tetragonal NiPtCo6Fe6 in #99, biaxially strained by -0.5% in the (100) plane; EAM (force field); V/N 11.4 Å³/atom
ordered PbS0.5Se0.5, ultrathin sheet, +1% equibiaxial in-plane strain; r2SCAN meta-GGA; conduction band minimum below the vacuum level 2.81 eV
B1 LiBr; vdW-DF2; computed energy band gap 4.88 eV [experiment: band gap 7.6 eV (NaCl structure)]
GaAlO3 in R3c, +2.4% biaxial strain in the (0001) plane; PBE0@PBE; computed energy band gap 5.87 eV [experiment: GaAlO3 (alloy, R-3c): band gap 6.45 eV (film, XPS energy-loss onset)]
BaCoSO in Cmcm, spins ferromagnetic; DFT (PBEsol); a-axis length 3.895 angstrom; b-axis length 12.50 angstrom; c 6.018 angstrom; mass per unit volume 5.538 g cm⁻³; mean nearest-neighbor separation 2.226 angstrom [experiment: BaCoSO (Cmcm): a = 3.988, b = 12.755, c = 6.107 Å (X-ray powder diffraction, on the paper's own axes)]
orthorhombic Cd2MgSSe2 in #44, biaxially strained by -2.4% in the (001) plane; DFT-LDA (remark: doubtful; without LO-TO splitting); highest Γ-point phonon frequency 358 cm-1
cubic Ag2Cd in #227; DFT (PBE); V/N 20.2 Å³/atom
trigonal ordered ZnS0.5Se0.5 in #156, ordered P3m1 structure with 12% unlike-atom pairs; PET-OMat-S (machine-learned potential); V/N 21.9 Å³/atom